When Pt5Pd2Zn (I4/mmm) (-2.4% biaxial strain in the (100) plane) is calculated with DFT-r2SCAN, the lattice parameter c is 15.35 Å, the mass density is 17.69 g/cc, the mean nearest-neighbor separation is 2.678 Å, the d_min(Pt–first shell) is 2.663 Å, the longest Pt bond length in the first coordination shell is 2.831 Å and the lattice strain perpendicular to the (100) planes is 3.221 %.

When CaCoGe (calcium cobalt germanide) (No. 129) (at 6 GPa) is calculated with PET-OMAD-S (machine-learned potential), the bulk modulus is 95 GPa.

We ran HSE06+D3 on carbon bisulfide (CS2) (No. 136) (at 4 GPa) and found that its computed bandgap is 2.92 eV.

When Ga2B2As3Sb (No. 156) (+2% biaxial strain in the (10-10) plane, other dimensions held) is calculated with TM, the electronic density of states near the Fermi level (within about 0.2 eV) is 0.183 states/eV per atom.

We ran DFT-HSE06 on InGa3P3Sb (No. 156) and found that its computed minimum direct band gap is 0.224 eV.

We ran PET-OMat-S (machine-learned potential) on ordered Ta0.5Nb0.5 (No. 141) and found that its volume per atom is 18.3 Å3/atom.

When Ti2FeCoSb2 (titanium iron cobalt antimonide) (No. 160) is calculated with DFT-r2SCAN (remark: doubtful), the cell parameter a is 4.174 Å, the lattice parameter c is 20.61 Å, the mass density is 7.271 g/cc and the mean nearest-neighbor separation is 2.549 Å.

When Pb4Al6O12Te (No. 217) is calculated with DFT-PBEsol (remark: doubtful), the orientationally averaged effective hole mass (harmonic average) is 2.202 m0.

When α-CsPbI3 (Pm-3m) is calculated with HSE06@PBE, the computed minimum direct band gap is 1.776 eV.

We ran PET-MAD-S 1.6 (machine-learned potential) on Y4Pb5Ge (C2/m) and found that its shear modulus (VRH average) is 14.89 GPa, its polycrystalline Young's modulus (Hill) is 40.99 GPa, its Poisson's ratio (Hill) is 0.377, its polycrystalline P-wave velocity is 2.955 km s⁻¹, its transverse wave speed c_T in a polycrystalline solid is 1.315 km s⁻¹ and its elastic Debye temperature θ_D is 145.1 K.

We ran DFT-r2SCAN on Cu7Si2 (copper silicide) (No. 164) (at 12 GPa) and found that its electronic density of states near the Fermi level (within about 0.2 eV) is 0.218 states/eV per atom.

When hafnium(IV) oxide (HfO2) (No. 60) (-1.5% uniaxial strain along [001]) is calculated with DFT-HSE06, the computed bandgap is 6.44 eV. Experimentally, unstrained HfO2 (phase not stated) has a band gap of 5.5 eV.

We ran DFT-r2SCAN on davemaoite (monocalcium silicate) (No. 221) (-1.5% uniaxial strain along [001]) and found that its volume per atom is 9.1 Å3/atom. Measurements on unstrained CaSiO3 (P-1) find a volume of 13.26 Å³/atom (diffraction).

We ran WC on wolfram (W) (No. 227) (+0.75% biaxial strain in the (001) plane) and found that its computed bandgap is 0.00 eV. In the lab, unstrained W (Im-3m) shows a band gap of 0 eV (a metal, no gap).

When chalcopyrite cadmium tin diarsenide (+1% uniaxial strain along [100]) is calculated with MACE-MPA-0 (machine-learned potential), the volume per atom is 29.4 Å3/atom.

When the Ru-Co compound Ru7Co3 (No. 187) is calculated with PET-OMat-S (machine-learned potential), the volume per atom is 13.0 Å3/atom.